Simulation summary

molybdenum monoarsenide (I41md, No. 109) | MACE-MPA-0 (machine-learned potential) | volume: 15.9 Å³ per atom
Ta2Al3C4 (P63/mmc, No. 194) | DFT (PBEsol) | elastic constant C33: 351.7 GPa | elastic constant C44: 176.8 GPa | Poisson's ratio (Hill average): 0.220 | longitudinal speed of sound in a polycrystal: 7.259 km/s | transverse speed of sound in a polycrystal: 4.350 km/s | elastic Debye temperature: 643.2 K
Ga2TeSe (Cm, No. 8), applied [100]–[010] shear of +1.5% | PBE+D3(BJ) | mean distance to the nearest neighbour: 2.532 Å | shortest distance from Te to its first shell of neighbours: 2.673 Å | longest distance from Te to its first shell of neighbours: 2.714 Å
SnSi2O6 (C2, No. 5), -1.2% isotropic strain within the (100) plane | SevenNet-l3i5 (machine-learned potential) | energy relative to the unstrained cell: 0.782 meV/atom | mean in-plane stress, positive in tension: -0.713 GPa
fcc titanium | SevenNet-l3i5 (machine-learned potential) | energy relative to the bcc structure: -0.55 meV/atom
HfZrSe4 (Pmmn, No. 59) | DFT (PBE) | computed smallest direct gap: 0.279 eV
BeCd2ZnSe4 (Pm, No. 6), -0.75% isotropic strain within the (100) plane | DFT (PBE) | mean electron mass: 0.11 electron masses
cadmium selenide (Fm-3m, No. 225), NaCl-type starting structure | PBE+D3(BJ) | volume: 22.7 Å³ per atom [measured: CdSe (P63mc): volume 28.05 Å³/atom (diffraction)]
Ta2MoVC4 (R-3m, No. 166), +1.5% isotropic strain within the (0001) plane | PET-OMAD-S (machine-learned potential) | energy relative to the unstrained cell: 6.889 meV/atom | mean in-plane stress, positive in tension: 7.131 GPa
GeSi2N4 (Cc), -2% biaxial strain in the (001) plane | MACE-MPA-0 (machine-learned potential) | energy relative to the unstrained cell: 12.76 meV/atom | mean in-plane stress, positive in tension: -10.09 GPa
HfZr3O8 (P-4m2), -1.5% biaxial strain in the (001) plane | HSE06@PBE | computed band gap: 6.27 eV
CuCdSe2 (R3m, No. 160) | PBE+SOC | computed band gap: 0.00 eV